Calculated properties

Within DFT-PBEsol, TiCoGe (P31m) is found to have a ΔH$_{f}$ of -0.67 eV atom⁻¹.
Al6CoNi2 (P-31m) was studied in DFT-PBEsol, where its ΔH$_{f}$ equals -0.27 eV atom⁻¹.
Within DFT-PBE, PtCuAl$_{4}$ (Cmme) (remark: doubtful: it includes the strain energy of another functional's geometry) is found to have a ΔH$_{f}$ of -0.38 eV atom⁻¹.
Within DFT (LDA), Sn$_{4}$S$_{5}$Se$_{3}$ (R3m) is found to have a ΔH$_{f}$ of -0.45 eV atom⁻¹.
In$_{2}$PAs (R$\bar{3}$m) was studied in PET-OMat-S (machine-learned potential), where its ΔH$_{f}$ equals -0.01 eV atom⁻¹.
ZnGeSb$_{2}$ (P$\bar{4}$m2) was studied in PET-OMAD-S (machine-learned potential) (remark: doubtful: it includes the strain energy of another functional's geometry), where its ΔH$_{f}$ equals 0.15 eV atom⁻¹.
ZnCdAl4O8 (Amm2) was studied in SevenNet-0 (machine-learned potential), where its ΔH$_{f}$ equals -2.43 eV atom⁻¹.
Within PBE+D3(BJ), Ga2Al2SiGeO10 (P1) (remark: doubtful: it includes the strain energy of another functional's geometry) is found to have a ΔH$_{f}$ of -2.38 eV atom⁻¹.
Within MACE-MPA-0 (machine-learned potential), LiNa$_{2}$AgO$_{2}$ (C2/c) is found to have a ΔH$_{f}$ of -1.11 eV atom⁻¹.
Within DFT-PBEsol, BC$_{2}$N (P222$_{1}$) is found to have a ΔH$_{f}$ of -0.26 eV atom⁻¹.
Within PET-OMAD-S (machine-learned potential), MnP-type PdGe (Pnma) is found to have a ΔH$_{f}$ of -0.52 eV atom⁻¹.
VSnO$_{4}$ (Cmmm) was studied in vdW-DF-C09 (remark: doubtful: it includes the strain energy of another functional's geometry), where its ΔH$_{f}$ equals -2.12 eV atom⁻¹.
Within MACE-MPA-0+D3(BJ) (machine-learned potential), In$_{2}$TeSe (R3m) is found to have a ΔH$_{f}$ of -0.37 eV atom⁻¹.
A two-dimensional crystal of Sn$_{2}$GeS$_{2}$Se$_{4}$ (Cm) (1 layer thick) was studied in PET-MAD-S 1.6+D3(BJ) (machine-learned potential), where its ΔH$_{f}$ equals -0.30 eV atom⁻¹.
Ni$_{3}$S$_{2}$ (R32) was studied in DFT-PBE (remark: doubtful: it includes the strain energy of another functional's geometry), where its ΔH$_{f}$ equals -0.38 eV atom⁻¹. In experiments on Ni3S2 (R32), the formation enthalpy is -216 kJ/mol, or -0.4477 eV/atom (298.15 K, high-temperature oxide-melt solution calorimetry).
rucklidgeite (PbBi2Te4) (R-3m) was studied in rev-vdW-DF2, where its ΔH$_{f}$ equals -0.28 eV atom⁻¹. As measured, it has a formation enthalpy of -168.5 kJ/mol (298 K).
Within DFT-PBE, Sc2O3 (P-3m1) (remark: doubtful: it includes the strain energy of another functional's geometry) is found to have a ΔH$_{f}$ of -3.43 eV atom⁻¹. Experimentally, Sc2O3 (C-type, Ia-3) has a formation enthalpy of -1906 kJ/mol.
In4AlAs5 (R3m) was studied in DFT-PBEsol (remark: doubtful: it includes the strain energy of another functional's geometry), where its ΔH$_{f}$ equals -0.22 eV atom⁻¹.
Hf$_{5}$CP$_{4}$ (I4/m) was studied in PET-OMat-S (machine-learned potential), where its ΔH$_{f}$ equals -1.15 eV atom⁻¹.
Within DFT-r2SCAN, W$_{3}$O$_{8}$ (Cmmm) (remark: doubtful: it includes the strain energy of another functional's geometry) is found to have a ΔH$_{f}$ of -2.19 eV atom⁻¹. Measurements on W3O8 (monoclinic) find a formation enthalpy of -2274 kJ/mol (298 K).
Sr$_{3}$CdFe$_{2}$O$_{6}$ (C2/m) was studied in DFT-r2SCAN (remark: doubtful: it includes the strain energy of another functional's geometry), where its ΔH$_{f}$ equals -2.17 eV atom⁻¹.
Within DFT (LDA), SnPbGe$_{2}$ (R3m) is found to have a ΔH$_{f}$ of 0.13 eV atom⁻¹.
Within r2SCAN+D3(BJ), W2TiMoSe8 (Pmm2) is found to have a ΔH$_{f}$ of -0.75 eV atom⁻¹.
Within DFT-r2SCAN, Na$_{2}$TeO$_{3}$ (P321) (remark: doubtful: it includes the strain energy of another functional's geometry) is found to have a ΔH$_{f}$ of -1.61 eV atom⁻¹. In the lab, Na2TeO3 (P21/c) shows a formation enthalpy of -1003 kJ/mol, or -1.733 eV/atom.
Within DFT-PBEsol, SrSnP (P4/nmm) is found to have a ΔH$_{f}$ of -0.77 eV atom⁻¹.
GeSn$_{3}$O$_{8}$ (P$\bar{4}$m2) was studied in DFT-PBEsol, where its ΔH$_{f}$ equals -1.32 eV atom⁻¹.
Within DFT-PBE, Al5InAs6 (Cm) (remark: doubtful: it includes the strain energy of another functional's geometry) is found to have a ΔH$_{f}$ of -0.45 eV atom⁻¹.
Ge$_{7}$Si$_{5}$ (Cm) was studied in DFT (LDA) (remark: doubtful: it includes the strain energy of another functional's geometry), where its ΔH$_{f}$ equals 0.03 eV atom⁻¹.
Ga$_{2}$TeSe (P3m1) was studied in r2SCAN+D3(BJ) (remark: doubtful: it includes the strain energy of another functional's geometry), where its ΔH$_{f}$ equals -0.52 eV atom⁻¹.
MnFe$_{3}$ (P$\bar{6}$m2) was studied in SevenNet-0 (machine-learned potential), where its ΔH$_{f}$ equals -0.06 eV atom⁻¹.
In$_{2}$NAs (Pmn2$_{1}$) was studied in PBE+D3(BJ) (remark: doubtful: it includes the strain energy of another functional's geometry), where its ΔH$_{f}$ equals 0.09 eV atom⁻¹.
MgZnSSe (P3m1) was studied in MACE-MPA-0+D3(BJ) (machine-learned potential), where its ΔH$_{f}$ equals -1.02 eV atom⁻¹.